First-principles data

Formula; Symmetry; System; Method; Remark; Result; measured
TiNb3C2N2; I4/mmm; -; OFR2; doubtful: it includes the strain energy of another functional's geometry; E_form -1.1 eV per atom; -
Ba2AuCu; Fm-3m; (110) surface, 11.0 Å film; r2SCAN; -; surface energy γ 0.5 J/m^2; -
Zr2Ni2Li; P4/mbm; -; optPBE-vdW; -; E_form -0.3 eV per atom; -
Ti7Sn4; R-3m; -; PBEsol; -; "C33 256.0 GPa; C44 32.27 GPa; Hill-averaged Poisson ratio 0.356; polycrystalline longitudinal sound velocity 4.987 km/s; S-wave velocity of the polycrystalline material 2.355 km/s; Debye temperature Θ_D from the average sound velocity 298.8 K"; -
Zr6VSb2; P31m; neutral Zr vacancy (11-fold site), 27-atom cell; HSE06; doubtful: the average over energy may be far from the value at the Fermi level itself, and can even change the other way; average DOS within approximately ±0.4 eV of the Fermi level 0.637 states/eV per atom; -
CaNi4O8; R-3m; Ag replacing Ni (Ag_Ni) (site 1 of 2), 1 in 8; r2SCAN; -; "average DOS within approximately ±0.4 eV of the Fermi level 0.277 states/eV per atom; spin polarization near E_F 13.61 %; net spin magnetization integrated over the cell 2.932 μ_B; maximum site-projected spin moment 1.693 μ_B"; -
Sc2ZrN3; Immm; (001)-oriented surface, 4.8 Å film; HSE12s; doubtful: it includes the strain energy of another functional's geometry; surface energy γ 3.1 J/m^2; -
Ti4Al3; P63/m; (0001)-oriented surface, 11.2 Å film; HSE06; -; E_vac − E_F 4.3 eV; -
Nb4Ru; P-1; neutral H interstitial defect (H_i), 35-atom cell; r2SCAN; -; average DOS within approximately ±0.4 eV of the Fermi level 0.709 states/eV per atom; -
CaZn4Ge3; P4/mmm; neutral O interstitial defect (O_i), 32-atom cell, from the pure elements; MACE-MPA-0 (machine-learned potential); -; formation energy E_f -0.3 eV; -
Ti4AuZn; P4/mmm; -; r2SCAN; -; "lattice constant a 3.034 angstrom; c 10.75 angstrom; mass density 7.612 g/cc; mean nearest-neighbour distance 2.778 angstrom; shortest nearest-neighbor distance 2.737 angstrom"; -
SrIr5Zn7; C2; Cd substituting for Zn (next to 5 Ir, 1 Sr and 4 Zn), 1 in 14; r2SCAN; -; energy of substitution 0.5 eV; -
Co11Pd3; P3m1; Zn replacing Co (Zn_Co) (site 9 of 11), 9.09% Zn; WC; -; "average DOS within approximately ±0.4 eV of the Fermi level 0.893 states/eV per atom; spin polarization near E_F -54.19 %; net spin magnetization integrated over the cell 17.13 μ_B; maximum site-projected spin moment 1.737 μ_B"; -
Nb4WCr3N4; Amm2; -; PBEsol+DMFT; -; "maximum long-time d-shell magnetic moment in the paramagnetic phase 0.118 μ_B; largest instantaneous d-shell magnetic moment 1.946 μ_B"; -
ReSeTe; F-43m; (110)-oriented surface, 9.0 Å film; r2SCAN; -; "mean nearest-neighbour distance 2.502 angstrom; distance between the top and bottom atomic planes of the slab 7.821 angstrom; shortest nearest-neighbor distance 2.339 angstrom"; -
HfFeNi4; R3m; -; r2SCAN; -; average volume per atom 12 Å³/atom; -
BiAsS3; Pnma; -; PBEsol; -; "G_H 13.48 GPa; Young's modulus (Voigt–Reuss–Hill average) 35.58 GPa; Hill-averaged Poisson ratio 0.320; polycrystalline longitudinal sound velocity 3.018 km/s; S-wave velocity of the polycrystalline material 1.553 km/s"; -
HfZrVTe6; R3; -; rVV10; -; total magnetic moment per atom 0.2 μB/atom; -
La2Ir2Ni; Immm; (100) surface, 6.4 Å film; BLYP; -; E_vac − E_F 2.0 eV; -
Mn2As; F-43m; -; PBEsol+SOC; doubtful; "average DOS within approximately ±0.2 eV of the Fermi level 0.582 states/eV per atom; maximum site-projected spin moment 2.178 μ_B; largest orbital moment magnitude on any atom 0.015 μ_B"; Mn2As (tetragonal, P4/nmm): ordered moment = 3.7 μB (powder, for Mn, Mn(I) site, neutron diffraction)
ordered Sn0.4Ge0.6Te; Cm; (010)-oriented surface, 8.5 Å film; vdW-DF-cx; -; conduction band minimum below the vacuum level 3.9 eV; -
AgGaTe2; P21/c; (100)-oriented surface, 7.6 Å film; r²SCAN+rVV10; -; ionization potential (IP) 5.2 eV; -
Sc2S3; C2/c; neutral Sc vacancy (V_Sc) (site 1 of 2), 30-atom cell; r2SCAN; -; "average outward displacement of the defect's nearest neighbors 0.049 angstrom; largest displacement of a host atom 0.098 angstrom"; -
Mg2La; P63/mmc; neutral La-on-Mg antisite (site 2 of 2), 36-atom cell; PBEsol; -; average DOS within approximately ±0.4 eV of the Fermi level 1.088 states/eV per atom; -
IrSb; P63/mmc; (11-20) surface, 8.0 Å film; PET-MAD-S 1.6 (machine-learned potential); -; surface energy γ 1.2 J/m^2; -
NaNiO2; P21/c; (010)-oriented surface, 7.5 Å film; PBEsol; -; total magnetic moment per atom 0.2 μB/atom; -
Ti2GaN; P63/mmc; Pb substituting for Ti, 1 in 16; MACE-MPA-0 (machine-learned potential); -; energy of substitution 4.3 eV; -
alpha-cristobalite SiO2; P41212; -; PET-OMat-S (machine-learned potential); -; average volume per atom 15 Å³/atom; volume = 14.35 Å³/atom (diffraction)
CaCuAs; P-6m2; (11-20)-oriented surface, 10.2 Å film; PBEsol; -; surface energy γ 1.1 J/m^2; -
PdSn6Bi2; P31m; neutral Bi interstitial, 27-atom cell, from the pure elements; SevenNet-l3i5 (machine-learned potential); doubtful: a label or description may not fit the structure that was computed; formation energy E_f 0.5 eV; -
Sc3Sb2S; P-3m1; (11-20)-oriented surface, 3.9 Å film; HSE06; -; average DOS within approximately ±0.2 eV of the Fermi level 0.430 states/eV per atom; -
CuGaTe2; -; film with its surfaces parallel to the (110) planes, about 8 Å thick, with S for the outermost Te; PBEsol; -; ionization potential (IP) 5.0 eV; -